{"compound": "CsLuC₂O₆", "space_group": "C2/c", "system": "+1% uniaxial deformation along [100]", "method": "r2SCAN+D4", "calculated band-gap energy [eV]": 5.02}
{"compound": "Fe4Co5Zn3O16", "space_group": "P-4m2", "method": "r²SCAN", "maximum atom-resolved spin moment [μB]": 4.120}
{"compound": "TaNbC2", "space_group": "P-6m2", "method": "RPBE", "D(E) averaged from about 0.2 eV below to about 0.2 eV above E_F [states/eV per atom]": 0.857, "Fermi-surface average of v_F [10⁵ m/s]": 3.370}
{"compound": "Fe3Ge", "space_group": "Pm-3m", "method": "GGA-PBEsol", "D(E) averaged from about 0.2 eV below to about 0.2 eV above E_F [states/eV per atom]": 0.752, "Fermi-surface average of v_F [10⁵ m/s]": 2.363, "spin polarization ratio near the Fermi energy [%]": -62.54, "maximum atom-resolved spin moment [μB]": 2.103, "measured": "ordered moment 2.2 μB (for Fe, by magnetisation measurements)"}